chalcopyrite CuGaS2 (I-42d): theory against experiment

Band gap: calculated: HSE06 with spin-orbit coupling, on the r2SCAN structure 2.14 eV; vdW-DF-cx 0.80 eV; PBEsol 0.80 eV; PBE0 2.83 eV; MS1 1.16 eV; DD-RSH-CAM with spin-orbit coupling 2.79 eV; GW (G₀W₀@HSE06) 2.12 eV; rVV10 0.45 eV; DD-r2SCANH with spin-orbit coupling 2.24 eV; GW (G₀W₀@r2SCAN) 1.67 eV; r2SCAN 1.25 eV; PBEsol+D3 0.73 eV; HSE06 2.15 eV; an optimally tuned hybrid with spin-orbit coupling 2.33 eV | experiment: 2.5 eV (chalcopyrite); 2.4 eV (chalcopyrite); 2.53 eV (chalcopyrite, 298 K, direct)
Pressure slope of the gap: calculated: r2SCAN 63.3 meV/GPa | experiment: 34 meV/GPa (300 K, A transition)
Static dielectric constant: calculated: B3LYP 9.3; LDA 11; r2SCAN0 8.25; revPBE 11.7; r2SCAN+D4 9.63; r2SCANh 8.95; PBE0 8.64; PBEsol 11.2; RPBE 11.8; PBE 11.5; BLYP 13.2; HSE06 8.75; HSEsol 8.67; r2SCAN 9.76 | experiment: 8.5 (5 K, analysis of the exciton absorption edge); 7.6